Simulation summary

According to DFT (r2SCAN), the La-Ni-Ir compound LaNi$_3$Ir$_2$ (Cmmm) has a volume of 15.4 Å³/atom.
According to DFT (r2SCAN), BaLi$_2$P$_2$O$_7$ (C2/c) has a volume of 12.4 Å³/atom. Experiment gives it a volume of 12.82 Å³/atom (293 K, diffraction).